Computed values

tetragonal AuPtHf (P4/nmm) / r2SCAN meta-GGA / electric field gradient V_zz at Pt -18.8 ×10²¹ V/m² / platinum electric field gradient (EFG) asymmetry parameter 0.00 / electric field gradient V_zz at Au -17.6 ×10²¹ V/m² / gold electric field gradient (EFG) asymmetry parameter 0.00 / magnitude of e²qQ/h at the Au site 233 MHz / highest Au NQR frequency 116 MHz
tetragonal IrCuAgF6 (P42nm), 193Ir Mössbauer spectrum / r2SCAN meta-GGA / quadrupolar splitting for Ir -2.07 mm/s / electric field gradient V_zz at Ir -12.4 ×10²¹ V/m² / iridium electric field gradient (EFG) asymmetry parameter 0.70
orthorhombic IrLa4Te3 (Cmmm) / r2SCAN+rVV10 / shear modulus 28.6 GPa / modulus of elasticity 73.9 GPa / Poisson ratio 0.29 / universal anisotropy index A^U 0.90
TiCuAuIn (F-43m), 197Au Mössbauer spectrum / r2SCAN meta-GGA / quadrupolar splitting for Au -0.05 mm/s / electric field gradient V_zz at Au -0.50 ×10²¹ V/m² / gold electric field gradient (EFG) asymmetry parameter 0.00
monolayer α-In2Se3 (tetrahedral In down)/Pt(110) / r2SCAN+rVV10 (remark: the sheet didn't stay whole) / sheet-induced vacuum level shift 0.020 eV
orthorhombic AlLaBaO4 (P212121) / GW (G0W0@r2SCAN) / calculated electronic band gap 6.77 eV
cubic LiI (Fm-3m) / rev-vdW-DF2 (remark: without LO-TO splitting) / top zone-centre optical mode 145 1/cm; vs observed: LiI (Fm-3m): highest zone-centre phonon 144 cm⁻¹ (film, far-infrared transmission)
tetragonal AuCu2Y4Sb8 (I-42m) / r2SCAN meta-GGA / electric field gradient V_zz at Au -2.49 ×10²¹ V/m² / gold electric field gradient (EFG) asymmetry parameter 0.00 / magnitude of e²qQ/h at the Au site 32.9 MHz / highest Au NQR frequency 16.5 MHz
Ti2AgAl (P4/mmm) / r2SCAN meta-GGA / paramagnetic Curie–Weiss temperature 177 K
monoclinic Hg2PbO4 (C2/m) / r2SCAN meta-GGA / electric field gradient V_zz at Hg -51.4 ×10²¹ V/m² / mercury electric field gradient (EFG) asymmetry parameter 0.20 / magnitude of e²qQ/h at the Hg site 481 MHz / highest Hg NQR frequency 242 MHz
Fe13Si3 (Pm-3m) / r2SCAN meta-GGA / energy of the lowest plasmon mode 18.55 eV
alpha-PbMgNa2 / HSE06 with spin–orbit coupling / thermopower S (undoped, T = 600 K) -6 μV/K
tetragonal ZnBa3ON2 (P4/mmm), H interstitial, in the growth limit that most favours this defect / r2SCAN with HSE06 band edges / defect formation energy at the valence band maximum (q = +1) -0.50 eV / defect formation energy at the valence band maximum (q = 0) 0.79 eV
monoclinic Ti2Gd2O7 (C2/m) / r2SCAN with spin–orbit coupling / orbital moment per Gd atom for M ∥ [0.02 0 1] 0.015 Bohr magnetons / orbital magnetic moment of gadolinium with spins along the b axis 0.015 Bohr magnetons
orthorhombic Cu3AsSe2S2 (Fmm2) / r2SCAN meta-GGA / √⟨u²⟩ per Cartesian component for Cu at 298 K 0.124 Å / √⟨u²⟩ per Cartesian component for As at 298 K 0.089 Å / √⟨u²⟩ per Cartesian component for Se at 298 K 0.100 Å / √⟨u²⟩ per Cartesian component for S at 298 K 0.100 Å
Ge–GaP1−xSbx (x = 0.375) heterointerface, coherently strained to (110)-oriented Ge / HSE06 with spin–orbit coupling (remark: this method failed a lab check: barrier for electrons) / CBO (GaP0.625Sb0.375 relative to Ge) 0.327 eV
roquesite (InCuS2), structure from r2SCAN relaxation / G0W0@r2SCAN, plus r2SCAN's shift by spin-orbit coupling / calculated E_g^dir 0.97 eV; vs observed: band gap 1.53 eV (chalcopyrite, 300 K)
monoclinic BiBa2SbO6, W atom occupying a Sb lattice site / r2SCAN with HSE06 band edges (remark: further charges may be stable) / emission linewidth at room temperature for hole capture by the 0 charge state 0.64 eV
trigonal BiKRbF6 (P-31c) / r2SCAN meta-GGA / m_e* in the ab plane 9.8 mₑ
Pm-3m TmMg(111) on Pbcn W2C(010) / r2SCAN+rVV10 / work of separation per unit area 4.43 J m⁻² / shortest interfacial contact distance 2.18 Å / CPD -1.52 eV
a-Ba0.9La0.1O1.05 in contact with GaN / r2SCAN meta-GGA (remark: a learned potential made the glass) / density of the dielectric 5.246 g/cm3 / electronic dielectric constant of the gate insulator 3.709
trigonal In2AuTe4 (P3m1) / r2SCAN+rVV10 / electric field gradient V_zz at Au -0.60 ×10²¹ V/m² / gold electric field gradient (EFG) asymmetry parameter 0.00 / magnitude of e²qQ/h at the Au site 7.98 MHz / highest Au NQR frequency 3.99 MHz
hexagonal Al2FeHf6 (P-62m) / r2SCAN with spin–orbit coupling / MAE per unit volume 0.92 MJ/m³ / magneto-crystalline anisotropy energy E_MCA 1.0 meV per magnetic atom
tetragonal AuCuRb2F6 (I4/mmm), 197Au Mössbauer spectrum / r2SCAN meta-GGA / quadrupolar splitting for Au 1.12 mm/s / electric field gradient V_zz at Au 10.4 ×10²¹ V/m² / gold electric field gradient (EFG) asymmetry parameter 0.31